Simulation summary

compound & space group & system & theory & remark & total magnetic moment per atom [μB/atom] & measured \\
\hline
Ni & #194 & - & DFT (PBEsol) & - & 0.61 & Ni (fcc, Fm-3m): saturation moment per atom 0.6 μB \\
L10 CoPd & - & - & vdW-DF & - & 1.08 & CoPd (phase not stated): saturation moment per atom 1.16 μB \\
LuDyFe4 & #216 & -1.2% biaxial strain in the (001) plane & SCAN & - & 0.50 & - \\
RbKCoF5 & C2/m & - & PBE+U & - & 0.00 & - \\
BaMnO3 & #186 & - & DFT (PBEsol) & not the ground state & 0.60 & - \\
FeNi2 & Cmmm & - & LAK & - & 1.51 & FeNi2 (alloy, Fm-3m): saturation moment per atom 1.444 μB (2 K, SQUID) \\
AuMn & #221 & - & DFT (PBEsol) & not the ground state & 2.01 & - \\
Li4RuIrO6 & #5 & +2.4% biaxial strain in the (010) plane, other dimensions held & DFT (PBE) & - & 0.25 & - \\
Sr3VRhO6 & #167 & - & DFT (r2SCAN) & - & 0.00 & - \\
VNbO4 & I-4m2 & - & HSEsol & - & 0.33 & - \\
ReMoS3Se & #156 & - & PBE+D3(BJ) & - & 0.09 & - \\
BaBe2V2O8 & #164 & - & DFT (r2SCAN) & - & 0.00 & - \\
CoBr2 & #164 & spins alternating (10-11) planes & DFT-LDA & - & 0.20 & - \\
Fe5Co3 & C2/m & -1.2% biaxial strain in the (001) plane & DFT (PBEsol) & - & 2.22 & - \\
FeAs & #62 & on the lattice of FeP & DFT (PBE) & - & 0.00 & - \\
WMoCo6 & P-6m2 & +3.6% shear strain between [1-100] and [0001] & DFT (PBEsol) & - & 0.19 & - \\
Na2CoF5 & #15 & - & DFT (r2SCAN) & - & 0.00 & - \\
LaSc2RuO6 & #146 & +6.75% shear strain between [0001] and [1-100] & DFT (PBEsol) & - & 0.10 & - \\
Na2Mn2PAs & P4mm & spins alternating (100) planes & DFT (r2SCAN) & - & 0.00 & - \\
VSe2 & - & ultrathin sheet, on the lattice of NbSe2 & DFT (PBEsol) & - & 0.33 & - \\
SrRuO3 & #140 & +1.5% uniaxial strain along [100] & hybrid DFT (HSE06) & - & 0.40 & unstrained SrRuO3 (orthorhombic perovskite, Pnma): saturation moment per atom 0.32 μB (single crystal, magnetization) \\
RuCo & #166 & - & WC & not the ground state & 0.42 & - \\
LaMn2Si2 & I4/mmm & - & DFT (r2SCAN) & - & 0.82 & saturation moment per atom 0.616 μB (ThCr2Si2 type, powder, 4.2 K, at 20 kOe, Faraday method) \\
V4SeTe7 & P3m1 & on the lattice of Mo4SeTe7 & rev-vdW-DF2 & - & 0.29 & - \\
Co4GeSi3 & #6 & - & revPBE & - & 0.18 & - \\
Co2Ni & #8 & +2% uniaxial strain along [001] & DFT (r2SCAN) & - & 1.45 & - \\
CoZn & #187 & +1.5% biaxial strain in the (0001) plane & DFT (PBEsol) & - & 0.62 & - \\
Nb2TiVO8 & Cm & -0.8% biaxial strain in the (001) plane & DFT (r2SCAN) & - & 0.17 & - \\
CoTiF6 & #225 & -4.5% biaxial strain in the (001) plane & DFT (PBEsol) & not the ground state & 0.38 & - \\
Na3CoO3 & #217 & -2.25% uniaxial strain along [001] & DFT (PBE) & - & 0.57 & - \\
CuZnO2 & #115 & - & hybrid DFT (HSE06) & - & 0.25 & - \\
Mn2Ge2Se2TeS & Pm & - & DFT (r2SCAN) & not the ground state & 1.25 & - \\